Simulation summary

Calculations on hexagonal MnS in P6<sub>3</sub>/mmc (at 10 GPa) with PET-OMat-S (machine-learned potential) yield a volume of 12.5 Å³/atom. Experiment gives MnS (F-43m) at ambient pressure a volume of 21.95 Å³/atom (diffraction).

Calculations on tetragonal NaBiS<sub>2</sub> in I4<sub>1</sub>/amd (+2% isotropic strain within the (001) plane) with r2SCAN yield a volume of 24.0 Å³/atom.

Calculations on tetragonal WTeO<sub>6</sub> in P4/mmm with LDA yield a volume of 13.5 Å³/atom.

With LDA, we obtain for tetragonal NiSi<sub>2</sub> in I4/mcm (+1.6% isotropic strain within the (001) plane) a volume of 12.2 Å³/atom. When unstrained NiSi2 (Fm-3m) is measured, the volume is 13.17 Å³/atom (diffraction).

With MACE-MPA-0 (machine-learned potential), we obtain for sidorenkite (Na<sub>3</sub>MnCPO<sub>7</sub>) (under uniaxial strain of -2% in the [001] direction) a volume of 12.5 Å³/atom. Measurements on unstrained Na3MnCPO7 (P21/m) find a volume of 12.04 Å³/atom (diffraction).

Calculations on monoclinic Ni<sub>3</sub>Sn<sub>3</sub>Bi in Cm with PBE yield a volume of 19.2 Å³/atom.

With PET-OMat-S+D3(BJ) (machine-learned potential), we obtain for orthorhombic KNaNiF<sub>4</sub> in Fmm2 a volume of 14.1 Å³/atom.

With SevenNet-l3i5 (machine-learned potential), we obtain for rhombohedral RuCo<sub>3</sub> in R-3m (-2% isotropic strain within the (0001) plane) a volume of 11.6 Å³/atom.